rhombohedral TiHf$_{6}$N$_{7}$ (space group R$\bar{3}$m) | PET-MAD-S 1.6 (machine-learned potential) | E$_{f}$: -1.9 eV per atom
tetragonal BiHg$_{4}$KAs$_{2}$ (space group P4mm) | PBEsol (remark: doubtful: the cell and its end members may not have kept one structure) | ΔE$_{mix}$ vs. P4/mmm KHg$_{4}$Bi$_{3}$ and P4/mmm KHg$_{4}$As$_{3}$: 23.02 meV atom⁻¹
tetragonal BiPd$_{6}$Mn (space group P4/mmm), neutral Bi monovacancy, supercell size: 32 atoms | r2SCAN+rVV10 | N(E) within ~0.4 eV of E$_{F}$: 0.714 states/eV per atom | spin polarization near the Fermi level: -8.01 % | total spin magnetic moment of the cell: 20.59 μ_B | highest spin moment of any atom: 4.333 μ_B
rhombohedral AgLaSeTe (space group R$\bar{3}$m) | N12 | calculated maximum bandgap in the neighbourhood of the Fermi energy: 1.408 eV | calculated energy gap between occupied and unoccupied states: 1.408 eV
triclinic CdAuCs$_{2}$O (space group P$\bar{1}$), neutral Cd monovacancy, 30-site supercell, all Δμ = 0 relative to the elemental phases | r2SCAN | E$_{f}$: 1.5 eV
(010)-oriented monoclinic Sc$_{6}$SbSe$_{5}$ surface (space group C2/m), 17.4 Å thick | PBEsol | calculated E$_{g}$: 0.0 eV
(001)-oriented orthorhombic MgBaS$_{2}$ surface (space group Pnma), 6.9 Å thick | MACE-MPA-0+D3(BJ) (machine-learned potential) | E$_{surf}$: 0.7 J/m^2
tetragonal Hg$_{5}$Cd$_{2}$Te$_{7}$ (space group I$\bar{4}$m2), In-for-Hg substitution (site 1 of 3), on 1 of 10 sublattice sites | PET-MAD-S 1.6 (machine-learned potential) | ΔE$_{sub}$: -0.6 eV
rhombohedral Sn$_{2}$Te$_{3}$ (space group R$\bar{3}$m) | HISS | N(E) within ~0.4 eV of E$_{F}$: 0.367 states/eV per atom
orthorhombic AlScMgO$_{4}$ (space group Imma), neutral Sc-on-Al antisite, 28-site supercell, all Δμ = 0 relative to the elemental phases | SevenNet-l3i5 (machine-learned potential) | E$_{f}$: -1.1 eV
hexagonal Ru$_{6}$MgAs$_{4}$ (space group P$\bar{6}$m2), neutral Mg-on-As antisite (6-fold site), 33-site supercell, all Δμ = 0 relative to the elemental phases | PBEsol | E$_{f}$: 2.8 eV
CaMnRhP2 (space group I-4m2), (100) surface, 3.9 Å film | PBEsol+SOC | N(E) within ~0.2 eV of E$_{F}$: 0.611 states/eV per atom | highest spin moment of any atom: 3.293 μ_B | maximum absolute site-resolved orbital moment m$_{orb}$: 0.023 μ_B
PtRh3Al4 (space group Im-3m) | r2SCAN (remark: doubtful: the cell and its end members may not have kept one structure) | ΔE$_{mix}$ vs. Pm$\bar{3}$m RhAl and Pm$\bar{3}$m PtAl: 18.77 meV atom⁻¹
karrooite (MgTi2O5) (space group Cmcm), As substituting for Mg, 1 in 6 | r2SCAN | total spin magnetic moment of the cell: 1 μ_B | highest spin moment of any atom: 0.158 μ_B
Sc2NO (space group C2/c), (010) surface, 12.5 Å film | r2SCAN+rVV10 | work function φ: 3.3 eV
rhombohedral Zn$_{3}$Ca$_{2}$Sr$_{2}$ (space group R$\bar{3}$m), neutral Ca self-interstitial, supercell size: 28 atoms | GAM | N(E) within ~0.4 eV of E$_{F}$: 0.830 states/eV per atom
tetragonal AlCuNi$_{2}$ (space group I4/mmm), Ge-for-Al substitution, on 1 of 8 sublattice sites | PBEsol | N(E) within ~0.4 eV of E$_{F}$: 0.406 states/eV per atom
tetragonal InNi$_{6}$V (space group P4/mmm), neutral interstitial N atom, 32-site supercell, all Δμ = 0 relative to the elemental phases | PET-MAD-S 1.6 (machine-learned potential) | E$_{f}$: 0.2 eV
(100)-oriented tetragonal HgFr$_{2}$F$_{2}$Cl$_{2}$ surface (space group I4/mmm), 9.9 Å thick | HSE06 | E$_{surf}$: 0.1 J/m^2
monoclinic Sn$_{2}$Si$_{2}$Ge$_{3}$ (space group Cm) | mBEEF | calculated energy gap between occupied and unoccupied states: 0.000 eV
(100)-oriented orthorhombic ordered W$_{0.25}$Mo$_{0.75}$C surface (space group Pmn2$_{1}$), 4.3 Å thick | r2SCAN | work function φ: 4.3 eV
cubic RuCaSrH$_{6}$ (space group F$\bar{4}$3m) | LDA | m$_{e}$*: 0.66 m_0
orthorhombic strontium orthostannate (space group Pbam), In-for-Sn substitution, on 1 of 4 sublattice sites | HSE06 | calculated maximum bandgap in the neighbourhood of the Fermi energy: 3.340 eV | calculated energy gap between occupied and unoccupied states: 0.081 eV | total spin magnetic moment of the cell: 1 μ_B | highest spin moment of any atom: 0.179 μ_B; vs observed: undoped Sr2SnO4 (Cmce): optical gap = 4.6 eV (roughly, at an unstated temperature, by optical absorption)
Fe5CoPt4 (space group Pmmm) | r2SCAN | a-axis length: 2.747 angstrom | unit-cell edge length b: 3.590 angstrom | c lattice constant: 13.69 angstrom